DFT (PBEsol) run on Sc2CrMnCSi2 (Cm), Cm order with 100% unlike pairs finished: calculated band-gap energy = 0.0 eV
HSEsol run on KNaSrCaI₆ (R3), [11-20] axis strained uniaxially by -2% finished: calculated band-gap energy = 4.9 eV
PBE0 run on Mg₂SiO₄ (magnesium orthosilicate) (Fd-3m) finished: calculated band-gap energy = 7.7 eV; vs measured: Mg2SiO4 (forsterite, Pnma): band gap = 8.8 eV (298 K, approximate value)
hybrid DFT (HSE06) run on intermetallic V₂MoPb (Ama2) finished: calculated band-gap energy = 0.0 eV
evGW0@r2SCAN run on C₁₀Br₈N₂ (P2₁/c) finished: calculated band-gap energy = 4.8 eV
HSE03+SOC run on cesium sodium zinc fluoride Cs₂NaZnF₆ (Fm-3m), -1% isotropic strain within the (111) plane finished: calculated band-gap energy = 0.0 eV
DFT (PBEsol) run on strontium zinc silicide Sr₃Zn₄Si₂ (C2/m), +2.25% biaxial (001) strain at constant perpendicular cell length finished: calculated band-gap energy = 0.0 eV
BLYP run on MgTa₂O₆ (magnesium tantalate) (P4₂/mnm), [110] axis strained uniaxially by -1.5% finished: calculated band-gap energy = 3.0 eV; vs measured: MgTa2O6 (P42/mnm): optical gap = 4.28 eV (at an unstated temperature, from the absorption edge in transmission, on a single crystal)
DFT (r2SCAN) run on triple perovskite barium cobalt niobate, shear strain of +4.5% between the [0001] and [11-20] directions finished: calculated band-gap energy = 0.4 eV
HSE06@PBE run on SiP₂O₇ (silicon pyrophosphate) (P6₃/m), -2% isotropic strain within the (0001) plane finished: calculated band-gap energy = 8.3 eV
r2SCAN+SOC run on Ca₂TeF₂ (P-3m1), -1.5% biaxial (11-20) strain at constant perpendicular cell length finished: calculated band-gap energy = 1.7 eV
GW (G0W0@HSE06) run on GaBPAs (Pmm2) finished: calculated band-gap energy = 1.1 eV
r2SCANh run on Pb2SnZnSe4 (Pm) finished: calculated band-gap energy = 1.8 eV
DD-r2SCANH run on Al2GeSe (I-42d), -1.6% biaxial strain in the (001) plane finished: calculated band-gap energy = 1.8 eV
optB88-vdW run on intermetallic Ba₃Zn₂Sn₄ (C2/m) finished: calculated band-gap energy = 0.0 eV
hybrid DFT (HSE06) run on FeCo3Si2 (Cm), Cm order with 38% unlike pairs finished: calculated band-gap energy = 0.0 eV